* hexagonal CaO (P6₃/mmc), temperature: 300, grain: 20: Boltzmann equation in PET-MAD, on a structure that the potential relaxed and DFT didn't wave-like tunneling fraction of κL at 300 K from the Boltzmann transport equation with a machine learning potential 2.92 %, proportion of heat-carrying phonon scattering due to 4-phonon interactions at 300 K (Peierls-Boltzmann equation, machine-learning force field) 8.9 %, thermal-conductivity-weighted median phonon mean free path at 300 K from the BTE with a machine-learning interatomic potential 14.1 nm, a-axis lattice thermal conductivity at 300 K (BTE, machine-learned potential) 14.54 W/m·K, MLIP-based phonon thermal conductivity in the b direction at 300 K from Boltzmann transport theory 14.54 W/m·K, lattice thermal conductivity κL in the c direction at 300 K from the phonon BTE with a machine learning interatomic potential 12.62 W/m·K [observed: CaO (Fm-3m): thermal conductivity = 14 W/(m K) (ceramic, pore-free), thermal conductivity = 30 W/(m K) (300 K)]
* hexagonal TiOs₃B₈ (P6₃/mmc): DFT-r2SCAN magnetic moment per atom 0.00 Bohr magnetons per atom
* α-TiO (C2/m): DFT-r2SCAN shear modulus 122 GPa, elastic modulus (E) 305 GPa
* hexagonal Sc₃Zr₅Ti (P6̄2m): DFT-PBEsol shear modulus 51 GPa, elastic modulus (E) 128 GPa